Calculated properties

- Al₃AuHf₂ (R-3m, no. 166): r2SCAN meta-GGA bulk modulus 142 GPa
- Sb₂TeBr (R-3m, no. 166): r²SCAN+rVV10 bulk modulus 24 GPa
- HgTeO₃ (P-1, no. 2): r2SCAN meta-GGA bulk modulus 32 GPa
- CuNb₄Si (P4/mcc, no. 124): r2SCAN meta-GGA bulk modulus 193 GPa
- shandite-type Sn₂Ni₃S₂ (R-3m, no. 166): r²SCAN+rVV10 bulk modulus 89 GPa
- GaTlTe₂ (I4/mcm, no. 140): r²SCAN+rVV10 bulk modulus 29 GPa
- Pt₂CuS₄ (Fd-3m, no. 227): r2SCAN meta-GGA bulk modulus 111 GPa
- AlCd₂AgSe₄ (I-42m, no. 121): r2SCAN meta-GGA bulk modulus 55 GPa
- CaB₂C₆ (Cmmm, no. 65): r²SCAN+rVV10 bulk modulus 140 GPa
- Li2Cu5Zn5 (C2/m): r2SCAN meta-GGA bulk modulus 101 GPa
- BiPd₄Mg₃ (R-3m, no. 166): DFT (PBEsol) bulk modulus 107 GPa
- ZnEr₂Ge₃ (Fmmm, no. 69): r2SCAN meta-GGA bulk modulus 47 GPa
- AlZnPSe (Pca2₁, no. 29): r²SCAN+rVV10 bulk modulus 78 GPa
- alpha-Li₂O: r2SCAN meta-GGA bulk modulus 87 GPa; vs experiment: bulk modulus = 75 GPa (antifluorite (alpha), powder XRD under pressure)
- Cu7Al (Fm-3m): r2SCAN meta-GGA bulk modulus 156 GPa
- MoV₃O₆ (R3, no. 146): r²SCAN+U+rVV10 bulk modulus 220 GPa
- PbHgRh₃S₂ (R-3m, no. 166): r2SCAN meta-GGA bulk modulus 95 GPa
- NiCsAsO₄ (R-3, no. 148): r²SCAN+U bulk modulus 51 GPa
- ScMnBi₂O₆ (C2/c, no. 15): r2SCAN meta-GGA bulk modulus 97 GPa
- NaAg3HfTe4 (P-43m): r2SCAN meta-GGA bulk modulus 28 GPa
- Rh₇Zr₄Si₆ (Im-3m, no. 229): r2SCAN meta-GGA bulk modulus 198 GPa
- HfAgKTe₃ (P2₁/m, no. 11): r2SCAN meta-GGA bulk modulus 26 GPa
- Ga₂Na₂Ge (Cmcm, no. 63): r2SCAN meta-GGA bulk modulus 33 GPa
- CdBa₃O₄ (R-3c, no. 167): r2SCAN meta-GGA bulk modulus 74 GPa